First-principles data

Ge3Si3N8 (Pm), -3% biaxial strain in the (001) plane
functional: mBJ
computed lowest direct bandgap: 4.475 eV

LiCuS (F-43m), at 12 GPa
functional: GW (G0W0 from PBE)
computed lowest direct bandgap: 1.984 eV

ordered Mg0.5Zn0.5O (R3m), ε_biax = +1.5% in the (0001) plane
functional: WC
computed lowest direct bandgap: 1.700 eV
observed: Mg0.5Zn0.5O (alloy, P63mc): band gap = 4.5 eV (film)

wurtzite MgO (P6_3mc), -0.8% strain applied along the [11-20] axis
functional: HSE06@PBE
computed lowest direct bandgap: 5.111 eV
observed: unstrained MgO (Fm-3m): band gap = 7.8 eV (direct)